Formula; Symmetry; Case; Method; WF [eV]; lab value
MgIn3(111); Pm-3m, cubic; 8.0 Å film; PBE; 3.82; -
W4Mo; -; (100)-oriented film, about 13 Å thick ({211} on the underlying cubic axes), with Nb for the outermost W; PBE; 3.64; -
carbon; Fmmm, orthorhombic; ultrathin sheet, 3 layers; r2SCAN+rVV10; 4.31; C (graphene monolayer, P63/mmc): work function 4.4 eV (monolayer, UPS)
3R-niobium disulfide; -; ultrathin sheet, 1 layer; PBE+D3(BJ); 6.06; -